* CsYMnCl$_6$ (cesium yttrium manganese chloride) (space group #149): DD-r²SCANH net spin moment 0.56 μ_B/atom
* SrTi2O4 (space group Cmcm): mBEEF density of electronic states g(E) within roughly 0.4 eV on either side of the Fermi level 0.405 states/eV per atom
* ZrSn$_3$S$_4$Te$_4$ (space group #5): MACE-MPA-0 (machine-learned potential) V/N 29.5 Å³/atom
* silver(II) fluoride (space group #64), +1.5% biaxial strain in the (010) plane: DFT (LDA) V/N 13.1 Å³/atom; vs experimental value: unstrained AgF2 (Pbca): volume 13.80 Å³/atom (diffraction)
* VRuPd2 (space group P4/mmm): hybrid DFT (HSE06) density of electronic states g(E) within roughly 0.2 eV on either side of the Fermi level 0.554 states/eV per atom, mean magnitude of the group velocity on the Fermi surface 4.863 10⁵ m/s
* gallium dibromide (space group #12), at 1.5 GPa: hybrid DFT (HSE06) m$_e$* 0.35 m_e
* HfIr5Al4 (space group P4/mmm), +0.75% uniaxial strain along [001]: DFT (PBEsol) V/N 14.1 Å³/atom
* intermetallic ZrWCr$_4$ (space group #51): PET-OMat-S (machine-learned potential) incompressibility 215 GPa
* anatase-type tin dioxide: MS-B86bl E − E(Pbcn) 34.25 meV per atom
* Pt$_5$SnP (platinum tin phosphide) (space group #123): r²SCAN+rVV10 ΔH$_f$ -0.42 eV/atom
* PbBi2Te2Se2 (space group P2/m), +3% uniaxial strain along [100], other dimensions held: GFN1-xTB (tight binding) E(ε) − E(0) 5.328 meV per atom, longitudinal stress in uniaxial tension (+) or compression (−) 1.820 GPa
* C49 hafnium digermanide, +2% uniaxial strain along [001]: DFT (PBEsol) density of electronic states g(E) within roughly 0.2 eV on either side of the Fermi level 0.284 states/eV per atom, E(ε) − E(0) 3.528 meV per atom, longitudinal stress in uniaxial tension (+) or compression (−) 3.217 GPa
* ScCo$_2$C (scandium cobalt carbide) (space group #180), at 5 GPa: DFT (PBEsol) V/N 10.9 Å³/atom
* SnPt$_2$STe$_4$Se (space group #8), +3% shear strain between [001] and [010]: HSE06+D3(BJ) density of electronic states g(E) within roughly 0.2 eV on either side of the Fermi level 0.099 states/eV per atom
* MgHf$_2$B$_6$ (magnesium hafnium boride) (space group #191): DFT (r2SCAN) density of electronic states g(E) within roughly 0.2 eV on either side of the Fermi level 0.154 states/eV per atom
* B$_4$N$_3$Sb (space group #38): DFT (r2SCAN) V/N 11.0 Å³/atom
* intermetallic FeGa$_4$Al (space group #140), +1% uniaxial strain along [110]: MACE-MPA-0 (machine-learned potential) E(ε) − E(0) 0.538 meV per atom, longitudinal stress in uniaxial tension (+) or compression (−) 1.113 GPa
* K$_2$Mg$_2$SbBi (space group #99): DFT (r2SCAN) elastic modulus C$_{13}$ 13.45 GPa, elastic modulus C$_{33}$ 36.54 GPa, elastic modulus C$_{44}$ 11.26 GPa, Poisson's ratio (Hill) 0.236, longitudinal sound velocity v$_l$ (polycrystalline) 3.386 km s⁻¹, aggregate shear-wave velocity V$_S$ 1.991 km s⁻¹
* intermetallic TiWCo$_9$Cu (space group #160), -0.75% uniaxial strain along [1-100]: DFT (r2SCAN) (remark: doubtful) density of electronic states g(E) within roughly 0.4 eV on either side of the Fermi level 0.801 states/eV per atom, spin polarization P close to the Fermi level -64.36 %, maximum spin magnetic moment on a single atom 1.663 Bohr magnetons, E(ε) − E(0) 0.420 meV per atom, longitudinal stress in uniaxial tension (+) or compression (−) -1.508 GPa
* intermetallic TaTcIrGa (space group #131), on the lattice of TaTcIrAl: DFT (PBEsol) calculated bandgap 0.00 eV
* Au$_2$SnSb (gold tin antimonide) (space group #123), -0.8% uniaxial strain along [110]: DFT (PBEsol) calculated bandgap 0.00 eV
* Ta2Co3Ag2 (space group R3m): DFT (PBEsol) ΔH$_f$ 0.34 eV/atom
* RbIBr2 (space group R-3m), -1.2% uniaxial strain along [0001]: hybrid DFT (HSE06) lattice parameter a 5.655 angstrom, c-axis lattice parameter 24.14 angstrom, mass density 2.774 g/cm³, average distance from each atom to its closest neighbor 2.908 angstrom, shortest I–neighbor distance in the first coordination shell 2.703 angstrom, largest I–ligand distance in the first coordination shell 2.703 angstrom; vs experimental value: unstrained RbIBr2 (phase not stated): density 3.84 g/cm³
* intermetallic LiMgPtBi (space group #216): DFT (PBEsol) density of electronic states g(E) within roughly 0.2 eV on either side of the Fermi level 0.216 states/eV per atom, mean magnitude of the group velocity on the Fermi surface 6.358 10⁵ m/s, modulus of rigidity (Hill average) 23.45 GPa, Young's modulus (Voigt–Reuss–Hill average) 64.25 GPa, elastic modulus C$_{11}$ 97.08 GPa, elastic modulus C$_{12}$ 74.96 GPa
* intermetallic Zr$_2$Ta$_3$Cr (space group #166), +2.4% uniaxial strain along [1-100]: DFT (r2SCAN) lattice parameter a 5.756 angstrom, c-axis lattice parameter 12.16 angstrom, mass density 11.28 g/cm³, average distance from each atom to its closest neighbor 2.745 angstrom, shortest Ta–neighbor distance in the first coordination shell 2.608 angstrom, largest Ta–ligand distance in the first coordination shell 3.260 angstrom
* delta-vanadium nitride: DFT (PBEsol) V/N 8.5 Å³/atom; vs experimental value: volume 8.79 Å³/atom (diffraction)
* intermetallic TaPd$_9$Ga$_2$ (space group #123): DFT (PBEsol) V/N 14.6 Å³/atom
* intermetallic Co$_3$Cu$_2$AgIn$_2$ (space group #160): PET-OMat-S (machine-learned potential) min. optical phonon freq. at Γ (imag. as negative) 59.58 cm-1
* intermetallic Ir$_7$RhNi$_2$ (space group #156): r²SCAN+SOC (remark: doubtful: the average over energy may be far from the value at the Fermi level itself, and can even change the other way) density of electronic states g(E) within roughly 0.2 eV on either side of the Fermi level 1.279 states/eV per atom
* intermetallic TaW$_7$ (space group #123): EAM (force field) elastic modulus C$_{44}$ 150.2 GPa, Poisson's ratio (Hill) 0.288, longitudinal sound velocity v$_l$ (polycrystalline) 5.068 km s⁻¹, aggregate shear-wave velocity V$_S$ 2.763 km s⁻¹, θ$_D$ from the mean sound velocity 363.7 K
* NbCoNiAl (space group P4/nmm): DFT (r2SCAN) (remark: doubtful) V/N 13.2 Å³/atom
* ordered PtS$_{0.6}$Se$_{1.2}$Te$_{0.2}$ (space group #156), +2.25% biaxial strain in the (0001) plane, other dimensions held: r²SCAN+D3(BJ) average distance from each atom to its closest neighbor 2.512 angstrom, shortest S–neighbor distance in the first coordination shell 2.466 angstrom, largest S–ligand distance in the first coordination shell 2.489 angstrom